DFT results

| Compound | Symmetry | Functional | Remark | Enthalpy of formation [eV per atom] | expt. |
|---|---|---|---|---|---|
| calcium hydride chloride | P63/mmc, hexagonal | DFT-PBE | - | -1.5 | CaHCl (P4/nmm): formation enthalpy -504.2 kJ/mol, or -1.742 eV per atom (at 298 K) |
| Zn2Cd4S5Te | P3m1, trigonal | PBEsol+D3 | - | -0.6 | - |
| HgLiNaTe2 | P-4m2, tetragonal | AM05 | - | -0.6 | - |
| PbAg2SiO4 | Pmmm, orthorhombic | DFT-r2SCAN | doubtful: it includes the strain energy of another functional's geometry | -0.9 | - |